Computed values

1. Sc2Ru6B in Fm-3m: GGA-PBEsol volume 13.9 Å³/atom
2. NaYSSe in R3m: GGA-PBEsol volume 23.5 Å³/atom
3. ordered Zr0.5Ti0.5O2 in P4/nbm: PET-OMAD-S (machine-learned potential) volume 10.4 Å³/atom
4. TaNi2Au in Fmmm: SevenNet-0 (machine-learned potential) volume 14.1 Å³/atom
5. Mg3HfAu4 in P4/mmm: PET-OMAD-S (machine-learned potential) volume 17.6 Å³/atom
6. MnPt4Pd3 in I4/mmm: PET-OMat-S (machine-learned potential) volume 15.3 Å³/atom
7. ordered Sn0.5Si0.5O2 in Pmmm: rigid-ion Morse (force field) volume 10.2 Å³/atom
8. Cs2Ca2H2ClF3 in Fmmm: HISS volume 21.2 Å³/atom
9. HfTiSnS6 in Cm: rev-vdW-DF2 volume 21.6 Å³/atom
10. Zr3SiN in Cmcm: PET-MAD-S 1.6 (machine-learned potential) volume 16.7 Å³/atom
11. ordered Cd0.2Hg0.8S0.2Te0.8 in Imm2: GGA-PBEsol volume 32.4 Å³/atom
12. MgTa4Rh5 in P4/mmm: GGA-PBEsol volume 15.3 Å³/atom
13. ordered CdS0.5Te0.5 in Pmc2_1: GGA-PBEsol volume 29.1 Å³/atom
14. VB3 in C2/m: GGA-PBEsol volume 7.6 Å³/atom
15. ScAlTe3 in R-3: GGA-PBEsol volume 27.2 Å³/atom
16. Rh6Al6SiGe2 in R-3: HISS volume 14.9 Å³/atom
17. MgPbGeSnSe4 in Imma: GGA-PBEsol volume 24.4 Å³/atom
18. Sr3In2Sn2 in Immm: PET-MAD-S 1.6 (machine-learned potential) volume 34.0 Å³/atom
19. Nb2CoPtGe2 in Pmc2_1: GGA-PBEsol volume 14.7 Å³/atom
20. NbTa4Mo4 in Imm2: r²SCAN volume 16.8 Å³/atom
21. Sr4BiSbO in Cmcm: MACE-MPA-0 (machine-learned potential) volume 31.5 Å³/atom
22. V3B2 in P4/mbm: PET-MAD-S 1.6 (machine-learned potential) volume 9.8 Å³/atom; vs experiment: volume 10.02 Å³/atom (diffraction)
23. ordered Cd0.25Hg0.75S0.5Te0.5 in R3m: r²SCAN volume 30.5 Å³/atom
24. Au4Ag2Li2Cd in C2/m: PET-OMAD-S (machine-learned potential) volume 16.4 Å³/atom
25. Cs2NaTiCl6 in Fm-3m: PET-OMat-S (machine-learned potential) volume 29.4 Å³/atom
26. Ta2NiS4 in P-3m1: rVV10 volume 17.1 Å³/atom
27. Ta3W in R-3m: GGA-PBEsol volume 17.1 Å³/atom
28. TiRuIrAl in F-43m: GGA-PBEsol volume 13.7 Å³/atom
29. spinel CdAl2O4 in Fd-3m: HSE volume 10.5 Å³/atom
30. Hf in Im-3m: LAK volume 23.5 Å³/atom; vs experiment: Hf (P63/mmc): volume 22.38 Å³/atom (diffraction)
31. Pd2P in Cmc2_1: MACE-MPA-0 (machine-learned potential) (remark: doubtful: it relaxed to a cell whose proportions differ from the given one's by over 8%) volume 15.0 Å³/atom
32. LiNbO3-type MgTiO3 in R3c: HSE volume 10.1 Å³/atom; vs experiment: MgTiO3 (R-3): volume 10.26 Å³/atom (diffraction)